Simulation summary

Ba5P2OSe [P4/mmm, #123] by r2SCAN => electron effective mass m* 0.34 m_e
Pb6SSeTe4 [Cm], -3% biaxial strain in the (100) plane, other dimensions held by PBE0 => calculated min. direct gap 1.291 eV
RuTi3Ni4Ge4 [P3m1] by PBEsol => crystal density 8.033 g/cm^3, average nearest-neighbor distance 2.508 Å, a-axis length 4.179 Å, lattice parameter c 10.53 Å, mean first-shell distance at the Ti site 2.724 Å
Rh5Fe [P4/mmm, #123] by PET-OMat-S (machine-learned potential) (remark: not the ground state) => elastic stiffness constant C44 163.5 GPa, Poisson's ratio (Voigt–Reuss–Hill average) -0.064, aggregate compressional wave velocity V_P 4.610 km/s, polycrystalline shear wave velocity 3.357 km/s, Θ_D (elastic) 451.4 K
AgCu [P4/mmm, #123] by EAM (force field) => K_0 117 GPa
RbMoBr6 [R-3m, #166] by HSEsol => maximum spin magnetic moment on a single atom 0.923 Bohr magnetons
TiAl3-type VPt3 by AM05+SOC => net magnetic moment μ 0.1 μ_B/atom [observed: saturation moment per atom 0.025 μB (4.2 K, high-field magnetization to 150 kOe)]
GeMg3O4 [R-3m] by HSE06 => calculated min. direct gap 3.350 eV